Calculated properties

crystal & space group & system & experiment & method & remark & result \\
\hline
β-Li$_{3}$Sb & - & - & - & PET-OMat-S (machine-learned potential) & - & shear modulus (VRH average) 23.44 GPa; Hill-averaged Young's modulus 56.38 GPa; c$_{11}$ 43.03 GPa; c$_{12}$ 25.92 GPa; c$_{44}$ 44.72 GPa \\
Sn2Ge3SiN8 & C2 & +3.6% biaxial strain in the (001) plane & - & PBE+D3 & - & calculated electronic band gap 0.7 eV \\
As$_{2}$STe$_{2}$ & Cm, monoclinic & - & - & revTPSS & doubtful: it includes the strain energy of another functional's geometry & enthalpy of formation 0.0 eV per atom \\
wurtzite CdS & - & - & electron mass 0.2 m_e (0 K) & PBE & - & electron band mass 0.12 m_0 \\
La$_{2}$NiMnS$_{6}$ & Fm$\bar{3}$m, cubic & - & - & MACE-MPA-0 (machine-learned potential) & - & cell volume per atom 20 A^3/atom \\
ordered MgHf$_{0.5}$Ti$_{0.5}$O$_{3}$ & I4mm, tetragonal & - & - & PBEsol & - & density 4.746 g/cm^3; mean nearest-neighbour (NN) spacing 1.919 Å; lattice constant a 5.340 Å; cell parameter along the c axis 9.104 Å; average nearest-neighbor distance at the 8-coordinate Mg site 2.515 Å \\
Y$_{3}$Sc$_{3}$FeSb$_{2}$ & Amm2, orthorhombic & -1% uniaxial strain along [010] & - & LAK & - & average DOS within approximately ±0.2 eV of the Fermi level 0.849 states/eV per atom \\
Na$_{6}$LiAuS$_{4}$ & C2/m, monoclinic & - & - & PBE0 & - & calculated min. direct gap 4.651 eV \\
SrCu$_{2}$Ga & R$\bar{3}$m, rhombohedral & - & volume 20.96 Å³/atom (diffraction) & PBEsol & - & cell volume per atom 20 A^3/atom \\
Hf2SnS3Se3 & - & sheet & - & PBEsol & doubtful & ionisation energy 6.3 eV \\
GeSi2O6 & C222 & +1% biaxial strain in the (001) plane & - & r2SCAN+rVV10 & - & calculated electronic band gap 5.3 eV \\
Si3Ge3N8 & R3 & +4.5% uniaxial strain along [0001] & - & PBE+D3(BJ) & - & cell volume per atom 11 A^3/atom \\
anti-K2NiF4-type Ca$_{4}$Sb$_{2}$O & - & - & - & PBE0@PBE & - & calculated min. direct gap 2.683 eV \\
simple cubic As & - & - & As (R-3m): volume 21.30 Å³/atom (4 K, diffraction) & r2SCAN+D3(BJ) & - & cell volume per atom 19 A^3/atom \\
La4Y2O9 & R3 & - & - & PBEsol & without LO-TO splitting & highest optical phonon frequency at Γ 542 cm⁻¹ \\
TaSbV$_{2}$O$_{10}$ & P4, tetragonal & - & - & SevenNet-l3i5 (machine-learned potential) & doubtful & shear modulus (VRH average) 51.70 GPa; Hill-averaged Young's modulus 109.6 GPa; Poisson's ratio ν$_{H}$ in the Hill approximation 0.060; isotropic aggregate V$_{P}$ 4.731 km/s; transverse acoustic velocity v$_{T}$ in polycrystalline form 3.236 km/s; Debye temperature from elastic constants 440.1 K \\
SnMoS$_{2}$Se$_{2}$ & P$\bar{6}$m2, hexagonal & - & - & PBE+D3(BJ) & - & cell volume per atom 21 A^3/atom \\
MgZn3O4 & P3m1 & -2% biaxial strain in the (0001) plane & - & rigid-ion Morse (force field) & - & cell volume per atom 12 A^3/atom \\
α-SnO & - & - & - & r2SCAN+rVV10 & - & average DOS within approximately ±0.2 eV of the Fermi level 0.033 states/eV per atom \\
O & P3$_{2}$21, trigonal & - & - & HSE06@PBE & - & calculated min. direct gap 6.115 eV \\
fcc Cu & - & - & bulk modulus 140 GPa (fcc) & PBE & - & incompressibility 139 GPa \\
BiSbSeTe$_{2}$ & - & nanosheet, +4.5% uniaxial strain in its plane, at right angles to a shortest lattice vector, other dimensions held & - & PBE & - & calculated electronic band gap 0.4 eV \\
Rb$_{2}$WCl$_{3}$I$_{3}$ & R3m, rhombohedral & - & - & PBEsol & - & enthalpy of formation -1.1 eV per atom \\
ordered CuIn$_{0.5}$Al$_{0.5}$O$_{2}$ & P$\bar{3}$m1, trigonal & - & - & PBE+D3(BJ) & - & calculated min. direct gap 1.227 eV \\
tetragonal BiOCl & P4/nmm & at 4 GPa & - & PBE+D3(BJ) & without LO-TO splitting & highest optical phonon frequency at Γ 476 cm⁻¹ \\
ordered Hf$_{0.5}$Zr$_{0.5}$SiO$_{4}$ & Amm2, orthorhombic & - & - & r2SCAN & - & calculated electronic band gap 3.6 eV \\
SnSi$_{5}$Ge$_{6}$ & P3m1, trigonal & +3% biaxial strain in the (0001) plane & - & PBE0 & doubtful: the step to a band edge, which was taken from another method's bands, may not hold here & calculated electronic band gap 0.0 eV \\
InAg$_{7}$O$_{4}$ & P2/m, monoclinic & - & - & PBEsol & doubtful: the gap is so narrow that the bands may be inverted & electron band mass 0.79 m_0 \\
Zn$_{2}$SO & Cm, monoclinic & +4.5% shear strain between [001] and [100] & - & HSE06@PBE & - & calculated min. direct gap 2.643 eV \\
rock-salt NbN & - & - & bulk modulus 348 GPa & PBE & - & incompressibility 309 GPa \\
Mg2Zn3O5 & R3m & -2% uniaxial strain along [0001] & Zn0.6Mg0.4O (alloy, wurtzite, P63mc): optical gap 4.35 eV (film, 298 K, direct-gap plot, excitonic edge, barrier layer, optical transmittance) & PBEsol+D3 & - & calculated electronic band gap 1.5 eV \\
Ba$_{3}$Ti$_{2}$SnO$_{9}$ & Cmmm, orthorhombic & at 10 GPa & - & LAK & - & cell volume per atom 13 A^3/atom \\